First-principles data

C14H4S12 in P2_1 / optB86b-vdW / computed energy band gap 1.3 eV
Ga5Al2As4Bi3 in R3m, with the lattice vectors of Ga5Al2As4Sb3 / DFT-PBEsol / computed energy band gap 0.0 eV
Sr2CuGaO3S in P4/nmm, +3.6% shear deformation between [001] and [110] / GLLB-SC / computed energy band gap 2.0 eV; vs experimental value: unstrained Sr2CuGaO3S (P4/nmm): band gap 2.43 eV (powder, diffuse reflectance)
Mn2IrCo2PdGa2 in Fmm2 / BEEF-vdW / computed energy band gap 0.0 eV
ReMoS2Se2 in R3m / SG4 / computed energy band gap 0.0 eV
Ga5Al2P5Sb2 in R3m / DFT-HSE06 / computed energy band gap 0.5 eV
Zn2GeVP4 in I-4 / PBEsol+DMFT / computed energy band gap 0.0 eV
K2Ag2TiS4 in P2, C222 order with 50% unlike pairs / OFR2 / computed energy band gap 1.5 eV
Ba2SrIn3Ge3H3 in R3 / DFT (LDA) / computed energy band gap 0.3 eV
PbS3 in P2_1/m, 1.5 GPa / GW (G0W0@HSE06) (remark: doubtful) / computed energy band gap 0.7 eV
CsNbO3 in R3m / WC / computed energy band gap 3.4 eV
Li2Al2SiS6 in Cc / DFT-PBEsol / computed energy band gap 2.8 eV
Cd5OTe4 in I-4m2, 1 GPa / DFT-HSE06 / computed energy band gap 1.3 eV
Ba2PrRuO6 in P4/mmm / HLE17 / computed energy band gap 0.0 eV
HfBr2I2 in Cmmm / HSEsol / computed energy band gap 1.9 eV
IF5 in Cmc21 / DFT (LDA) / computed energy band gap 4.9 eV
HfO2 (hafnium oxide), 2D sheet / optB88-vdW / computed energy band gap 5.1 eV
Ag3AsS4 (silver thioarsenate) in Pmn2_1, 0.5 GPa / DFT-HSE06 / computed energy band gap 1.7 eV
TiSe5 in Cmcm, -1.2% (010) biaxial strain / mBEEF / computed energy band gap 0.0 eV
Bi2SO5 in P1 / DFT-HSE06 / computed energy band gap 3.3 eV
Rb2PbGe2Te4 in C2/m / DFT-HSE06 / computed energy band gap 1.1 eV
Mg4Sb2S in I4/mmm / DFT-HSE06 / computed energy band gap 0.5 eV
W2Pd3Pt3 in C222 / DFT-PBEsol / computed energy band gap 0.0 eV
FePt3 in P4/mmm / OFR2 / computed energy band gap 0.0 eV
Ni2Al3 in I4/mmm, uniaxially strained by +1.2% along [100] / PBEsol+DMFT / computed energy band gap 0.0 eV
RuCu2O5 in I4mm, -1.6% (001) biaxial strain / rev-vdW-DF2 / computed energy band gap 0.0 eV
Au3TaTe4 in P-42m, +2% biaxial strain in the (001) plane, other dimensions held / optB88-vdW / computed energy band gap 0.0 eV
Ga2Si4O11 in P-1, with the lattice vectors of Al2Si4O11 / HSE06+D3 / computed energy band gap 5.7 eV
Ag2SbInSe4 in Ama2 / DFT-PBEsol (remark: doubtful: the gap is so narrow that the bands may be crossed or inverted) / computed energy band gap 0.1 eV
CSe2 (carbon diselenide) in P4_2/mnm, P41212 before optimization / rVV10 / computed energy band gap 1.6 eV
Ge2Si2C in Imm2, -2.4% (100) biaxial strain / GFN1-xTB (tight binding) / computed energy band gap 0.0 eV
In5Ga3Se7S in P3m1 / HSE06+D3 / computed energy band gap 1.3 eV